BiSbSe3 (R3m, No. 160), 2D sheet, N = 2 layers
functional: LDA
calculated minimum direct band gap: 0.416 eV

ordered Mg0.5Zn0.5O (Pmn21, No. 31), (100)-oriented surface, thickness t = 4.9 Å
functional: HSE06@PBE
calculated minimum direct band gap: 4.019 eV
measured: Mg0.5Zn0.5O (alloy, P63mc): band gap 4.5 eV (film)

ordered MoS1.5Se0.5 (P21/m, No. 11)
functional: HSE06@PBE
calculated minimum direct band gap: 1.773 eV

wurtzite CdS (P63mc)
functional: HSE
calculated minimum direct band gap: 2.147 eV
measured: band gap 2.5 eV (298 K)

MgCdAsCl (P3m1), (11-20) surface, 8.8 Å film
functional: r²SCAN
remark: doubtful: the cells may differ in a second way, such as a distortion that only some of them made, so their differences needn't come from the stated change
calculated minimum direct band gap: 0.771 eV

hafnium(IV) silicate (Cmmm, No. 65)
functional: HSE06@PBE
calculated minimum direct band gap: 3.662 eV

ScSbSe2Te (R3m, No. 160)
functional: HSE
calculated minimum direct band gap: 0.755 eV

Ge2N2O (Imm2, No. 44), (110)-oriented surface, thickness t = 8.8 Å
functional: HSE06@PBE
calculated minimum direct band gap: 3.078 eV

3R-molybdenum(IV) selenide, 2D sheet, N = 5 layers
functional: LDA
calculated minimum direct band gap: 1.315 eV
measured: bulk MoSe2 (P63/mmc): smallest direct gap 1.47 eV (single crystal, optical absorption)

CdZnS2 (P3m1), (11-20) surface, 5.9 Å film
functional: GGA-PBE
calculated minimum direct band gap: 2.220 eV

rhombohedral bismuth triselenide (R-3m, No. 166), 2D sheet, layer number N = 1
functional: HSE
calculated minimum direct band gap: 1.802 eV
measured: Bi2Se3 (tetradymite-type layered, R-3m): optical gap 0.58 eV (few layers, film, 4 layers, optical absorption)

wurtzite gallium monophosphide (P63mc, No. 186)
functional: PBE0@PBE
calculated minimum direct band gap: 2.695 eV
measured: GaP (P63mc): band gap 2.19 eV (nanostructure, film, 10 K, photoluminescence excitation)

LiZnN (F-43m)
functional: HSE06@PBE
calculated minimum direct band gap: 1.694 eV
measured: band gap 1.91 eV (at an unstated temperature)

MoSeTe (P-3m1, No. 164), 2D sheet, N = 3 layers
functional: GGA-PBE
calculated minimum direct band gap: 1.231 eV

ordered In0.5Ga0.5Se (Cm, No. 8), 2D sheet, layer number N = 1
functional: r2SCAN+D3(BJ)
calculated minimum direct band gap: 2.473 eV

wurtzite aluminium nitride (P63mc, No. 186), (11-20)-oriented surface, thickness t = 4.7 Å
functional: SCAN
calculated minimum direct band gap: 2.445 eV
measured: bulk AlN (hexagonal, P63mc): band gap 6.28 eV (0 K)

wurtzite magnesium monoxide (P63mc, No. 186), (10-10)-oriented surface, thickness t = 14.3 Å
functional: LDA
calculated minimum direct band gap: 2.996 eV
measured: bulk MgO (Fm-3m): band gap 7.8 eV (direct)

Al3B2P5 (Imm2), (100) surface, 3.6 Å film
functional: GGA-PBE
calculated minimum direct band gap: 1.836 eV

Zn3STe2 (I-4m2, No. 119), (100)-oriented surface, thickness t = 6.3 Å
functional: LDA
calculated minimum direct band gap: 1.362 eV

In5GaTe2Se4 (Cm, No. 8), 2D sheet, layer number N = 1
functional: r2SCAN+rVV10
calculated minimum direct band gap: 1.450 eV

H-lanthanum orthoborate, (010)-oriented surface, thickness t = 7.7 Å
functional: LDA
calculated minimum direct band gap: 3.623 eV

Zr3Se2S4 (P-1), sheet, 1 layer
functional: r2SCAN+rVV10
calculated minimum direct band gap: 1.777 eV

NaCl-type sodium bromide, (001)-oriented surface, thickness t = 15.1 Å
functional: GGA-PBEsol
calculated minimum direct band gap: 4.076 eV
measured: bulk NaBr (NaCl structure, Fm-3m): band gap 7.5 eV (approximate value)

theta-aluminium oxide
functional: GGA-PBEsol
calculated minimum direct band gap: 4.827 eV
measured: Al2O3 (α, R-3c): band gap 8.8 eV (300 K)